{"compound": "SnSi₅Ge₆", "space_group": "C2, no. 5", "system": "+1% (010) biaxial strain", "method": "HSE06@PBE", "theoretical energy gap [eV]": 0.8}
{"compound": "ScSi₂NbO₈", "space_group": "I-4m2, no. 119", "method": "PBE", "bulk elastic modulus [GPa]": 207}
{"compound": "SrIn₂", "space_group": "P6₃/mmc, no. 194", "system": "under uniaxial strain of +2% in the [1-100] direction", "method": "PBE", "N(E) within ~0.2 eV of EF [states/eV per atom]": 0.184, "E_strained − E_unstrained [meV per atom]": 2.122, "σ (uniaxial, tension positive) [GPa]": 1.079}
{"compound": "4H-Ge", "system": "+1% (0001) biaxial strain", "method": "r²SCAN", "mean atomic volume [A^3/atom]": 23, "experiment": "unstrained Ge (Fd-3m): volume = 22.64 Å³/atom (298 K, diffraction)"}
{"compound": "WMoO₆", "space_group": "Fm-3m, no. 225", "system": "-1.2% (001) biaxial strain", "method": "r²SCAN", "E_strained − E_unstrained [meV per atom]": 8.515, "avg. in-plane stress (+ = tension) [GPa]": -8.438}
{"compound": "Co₇FeNi₈", "space_group": "Fmmm, no. 69", "method": "MEAM (force field)", "remark": "without LO-TO splitting", "highest optical phonon frequency at Γ [cm⁻¹]": 304}
{"compound": "Ba2Co2OS2F2", "space_group": "I4/mmm", "method": "PBEsol", "net magnetization [Bohr magnetons per atom]": 0.6}
{"compound": "Ti₃MoAl₈", "space_group": "Imm2, no. 44", "system": "under uniaxial strain of -3% in the [100] direction", "method": "PBEsol", "N(E) within ~0.4 eV of EF [states/eV per atom]": 0.549, "E_strained − E_unstrained [meV per atom]": 5.159, "σ (uniaxial, tension positive) [GPa]": -3.806}